Calculated properties

Crystal & Symmetry & System & Method & Remark & Result & lab value \\
\hline
GaAlO$_3$ (100) & Pmn2$_1$ & 7.7 Å film & PBE & doubtful: it includes the strain energy of another functional's geometry & γ$_{surf}$ 1.1 J/m^2 & - \\
rock-salt MgO (001) & - & 8.5 Å film & LDA & - & γ$_{surf}$ 1.2 J/m^2 & surface energy = 1.2 J/m² (rock-salt, (001) face) \\
CoNi$_2$Si$_6$ & P-3m1 & - & PBE & - & a 3.804 Å; unit-cell edge length c 9.410 Å & - \\
Ni3Al4 & C2/m & (001) surface, 4.6 Å film & r2SCAN & doubtful & density of states within about 0.2 eV of the Fermi energy 0.606 states/eV per atom & - \\
CoNi$_3$Si$_8$ & Cmmm & point defect Cu$_\text{Ni}$ (site 1 of 2), 1 in 6 & PET-OMat-S (machine-learned potential) & - & substitutional energy 1.7 eV & - \\
GeBi$_2$Te$_4$ & R-3m & point defect Al$_\text{Ge}$, 1 in 4 & rev-vdW-DF2 & - & substitutional energy -0.2 eV & - \\
Hf$_5$NbN$_6$ (100) & C2/m & 14.2 Å film & PBEsol & - & γ$_{surf}$ 3.0 J/m^2 & - \\
Ge$_2$Si & C2/m & point defect V$_\text{Ge}$ (q = 0) (site 3 of 4), 36-atom cell & PBEsol & - & average outward relaxation of the first-neighbor shell around the defect -0.582 Å; maximum atomic displacement in the host lattice 2.108 Å & - \\
GeSb$_2$Se$_2$Te$_2$ & - & two-dimensional crystal & HSE06@PBE & - & calculated largest gap near E$_F$ 1.014 eV; calculated energy gap between occupied and unoccupied states 1.014 eV & - \\
BiSb$_3$ & Fm-3m & - & PET-OMat-S (machine-learned potential) & - & E$_f$ 0.3 eV/atom & - \\
zinc-blende CdTe (110) & - & 7.0 Å film & PET-MAD-S 1.6 (machine-learned potential) & - & γ$_{surf}$ 0.3 J/m^2 & - \\
zinc-blende ZnS & F-43m & (110) surface, 15.1 Å film & PET-OMat-S (machine-learned potential) & - & γ$_{surf}$ 0.4 J/m^2 & - \\
SnGeSb$_4$Te$_8$ & P1 & point defect Sb$_\text{i}$ (q = 0), 28-atom cell, from the pure elements & PBE & - & defect formation energy 0.0 eV & - \\
Cd2SSe & P4/mmm & (110) surface, 8.3 Å film & PBEsol & - & average nearest-neighbor distance 2.698 Å; height difference between the highest and lowest nuclei in the film 5.801 Å; closest atom–atom distance 2.596 Å & - \\
Pt$_3$Se$_4$S$_2$ & R3 & - & PET-OMat-S (machine-learned potential) & doubtful: it includes the strain energy of another functional's geometry & E$_f$ -0.3 eV/atom & - \\
Y$_4$In$_3$Cu & Im-3m & - & WC & - & calculated band-gap energy 0.0 eV & - \\
InGaAlSb$_3$ & Cm & point defect Cu$_\text{i}$ (q = 0), 36-atom cell, from the pure elements & r2SCAN+D3(BJ)-ATM & doubtful: it includes the strain energy of another functional's geometry & defect formation energy 1.8 eV & - \\
PbSnS$_2$ & R-3m & - & PBE & - & E$_f$ -0.5 eV/atom & - \\
In2Al2N3P & Cm & (010) surface, 3.5 Å film & r2SCAN & - & CBM depth below vacuum 3.5 eV & - \\
In$_2$AlP$_2$As (11-20) & P3m1 & 8.3 Å film & PBE & - & average nearest-neighbor distance 2.475 Å; height difference between the highest and lowest nuclei in the film 7.220 Å; closest atom–atom distance 2.340 Å & - \\
rock-salt PbTe & Fm-3m & (110) surface, 4.6 Å film & HSE06@PBE & - & calculated lowest direct bandgap 1.770 eV & bulk PbTe (rocksalt, Fm-3m): smallest direct gap = 0.32 eV (300 K) \\
Li$_9$P$_2$N & R-3m & - & PBEsol & - & ρ$_{calc}$ 1.177 g/cm3; average nearest-neighbor distance 2.183 Å; a 7.134 Å; unit-cell edge length c 13.29 Å; mean nearest-neighbour (NN) distance of nitrogen for a coordination number of 8 2.153 Å; mean nearest-neighbour (NN) distance of phosphorus for a coordination number of 8 2.435 Å & - \\
double perovskite LiBa$_2$ReO$_6$ & Fm-3m & - & LDA & - & calculated band-gap energy 1.9 eV & - \\
Li$_2$O & Fm-3m & - & r2SCAN & - & atomic volume 8 Å3/atom & volume = 8.26 Å³/atom (diffraction) \\
Al$_2$TeSe & R3m & two-dimensional crystal, 2 layers & HSE06@PBE & - & calculated lowest direct bandgap 2.529 eV & - \\
Al$_3$P$_2$As & P1 & point defect Al$_\text{i}$ (q = 0), 24-atom cell & PBE & - & maximum atomic displacement in the host lattice 0.174 Å & - \\
ZrTiSi2 & Pmc21 & Al substituting for Si (next to 2 Si, 3 Ti and 4 Zr), 1 in 16 & r2SCAN & - & density of states within about 0.4 eV of the Fermi energy 0.362 states/eV per atom & - \\
lautite (CuAsS) & Pnma & (010) surface plane, 7.5 Å film & r2SCAN & - & density of states within about 0.2 eV of the Fermi energy 0.274 states/eV per atom & - \\
ZrGeO4 & I41/a & (001) surface, 10.5 Å film & PBE0@PBE & - & CBM depth below vacuum 2.5 eV & - \\
MgZnSiGeO$_6$ & R3 & - & PBE & - & calculated band-gap energy 3.4 eV & - \\
Ga6Al2In4As3Sb9 & Cm & - & r2SCAN & - & E$_f$ -0.3 eV/atom & - \\
ReSSe & P-6m2 & - & optB88-vdW & - & calculated band-gap energy 0.0 eV & ReSSe (alloy, P-1): optical gap = 1.39 eV (exciton peak in optical absorption) \\